First-principles data

SbNbAs2Cl2 (space group P3m1), on the lattice of SbNbP2Cl2
functional: vdW-DF-C09
calculated band gap: 0.00 eV

CsYCdSe3 (space group Cmcm)
functional: HSE06@PBE
calculated band gap: 2.95 eV
measured: optical gap = 2.54 eV (for light along the 11.1 Å axis, at an unstated temperature, by optical absorption, on a single crystal)

Mo4AlS8 (space group F-43m)
functional: HSE
calculated band gap: 0.00 eV

ordered In0.5Ga0.5S (space group P-6m2)
functional: HSE06@PBE
calculated band gap: 1.82 eV